Computed values

Within rev-vdW-DF2, cubic BaF₂ (remark: doubtful; without LO-TO splitting) is found to have a maximum zone-center phonon frequency (no LO-TO splitting) of 270 cm⁻¹. As measured, it has a highest zone-centre phonon of 240.9 cm⁻¹ (fluorite, single crystal, 300 K, Raman spectroscopy).